DFT results

With PET-MAD-S 1.6 (machine-learned potential), we obtain for AlN [F-43m] a volume of 10 Å³ per atom. When AlN (P63mc) is measured, the volume is 10.43 Å³/atom (diffraction).
Calculations on GaAl2B2Sb5 [R3m] with LDA yield a volume of 24 Å³ per atom.
With r2SCAN, we obtain for LiLaTe2 [R-3m] a volume of 32 Å³ per atom.
Calculations on YCoC [P4_2/mmc] with r2SCAN yield a volume of 15 Å³ per atom.
With PET-OMat-S+D3(BJ) (machine-learned potential), we obtain for Al3As2Sb [I-4m2] an elastic constant C44 of 45.27 GPa, a Poisson's ratio (Hill) of 0.278, a HV (empirical estimate) of 5.230 GPa, a longitudinal acoustic velocity (polycrystalline average) of 5.351 km s⁻¹, a polycrystalline transverse sound velocity of 2.967 km s⁻¹ and a Debye temperature from elastic constants of 337.4 K.
Calculations on ZnIn2SnN4 [I-4] with MACE-MPA-0+D3(BJ) (machine-learned potential) yield a bulk modulus K of 139 GPa.
With r2SCAN, we obtain for ZnSiN2 [R3m] an average electron effective mass of 0.25 m_e.
Calculations on YAg2Si2 [I4/mmm] with r2SCAN yield a lowest q = 0 optical phonon frequency ν_opt (minus sign if imaginary) of 89.64 cm^-1.
With HSE06, we obtain for ZnTe [P6_422] an a-axis lattice constant of 4.313 Å, a c-axis lattice parameter of 9.730 Å, a ρ of 6.133 g/cc, a mean nearest-neighbour (NN) spacing of 2.698 Å, a min. Zn–1NN distance of 2.698 Å and a longest Zn–neighbour distance in the first coordination sphere of 2.698 Å. In the lab, ZnTe (zincblende, F-43m) shows a density of 5.636 g/cm³.
With AM05, we obtain for Cu2CdSiSTe2Se [Cm] a calculated lowest direct bandgap of 0.362 eV.
With r2SCAN, we obtain for Na4Be4AsP3 [Imm2] a reciprocal of the direction-averaged inverse hole effective mass of 0.397 m_e, a max. Γ phonon freq. (computed cell) of 666.2 cm^-1 and a ΔH_mix relative to NaBeP (P63/mmc) and NaBeAs (P63/mmc) of 3.275 meV per atom.
With PBEsol, we obtain for Mg5InGa [P4/mmm] a modulus of rigidity (Hill average) of 22.81 GPa, a Young's modulus E in the Hill approximation of 57.88 GPa, an elastic constant C11 of 74.54 GPa, an elastic constant C12 of 21.17 GPa, an elastic constant C13 of 29.83 GPa and an elastic constant C33 of 65.21 GPa.